Computed values

Q: What does DFT-HSE06 give for TcVO4 (I41md)?
A: The theoretical bandgap energy is 1.3 eV.

Task: estimate the DFT-r2SCAN result for rock-salt BaSe (Fm-3m).
Answer: theoretical bandgap energy 2.4 eV
Experiment gives BaSe (Fm-3m) a band gap of 3.42 eV (NaCl type, single crystal, 2 K, indirect, X conduction band to Γ valence band).

Q: What does r2SCAN+U give for CoBa2O4 (P21/c)?
A: The theoretical bandgap energy is 1.8 eV.

Q: What does DFT-HSE06 give for Mn2CrSr2As2O2 (I4/mmm)?
A: The theoretical bandgap energy is 1.4 eV.

Task: estimate the DFT-r2SCAN result for MnCoNaRbSe3 (Cmc21).
Answer: theoretical bandgap energy 0.0 eV

Q: What does PBE0 give for cristobalite-like boron orthophosphate?
A: The theoretical bandgap energy is 10.2 eV.

Q: What does HSEsol give for Be4Ge5As6Te (F-43m)?
A: The theoretical bandgap energy is 0.9 eV.

Q: What does r2SCAN+U give for NiLu2O4 (P-1)?
A: The theoretical bandgap energy is 3.2 eV.

Task: estimate the DFT-HSE06 result for Cu2HgSiTe2S2 (C2).
Answer: theoretical bandgap energy 1.0 eV

Task: estimate the r2SCAN+rVV10 result for HfZn3S5 (Pm).
Answer: theoretical bandgap energy 0.6 eV

Task: estimate the DFT-r2SCAN result for Mo3GaO6 (R-3).
Answer: theoretical bandgap energy 0.0 eV

Q: What does DFT-HSE06 give for xenotime yttrium(III) phosphate?
A: The theoretical bandgap energy is 7.9 eV.
In experiments on it, the optical gap is 8.55 eV (powder, 7 K, exciton peak in VUV luminescence excitation spectrum).

Q: What does DFT-HSE06 give for Mn2MgSe3 (P63/mcm)?
A: The theoretical bandgap energy is 2.6 eV.

Q: What does DFT-HSE06 give for ScOsO4 (P2/c)?
A: The theoretical bandgap energy is 2.4 eV.

Q: What does r2SCAN+rVV10 give for AlTiNS2 (Pmmn)?
A: The theoretical bandgap energy is 0.0 eV.

Q: What does r2SCAN+U give for Fe23O32 (Cm)?
A: The theoretical bandgap energy is 0.5 eV.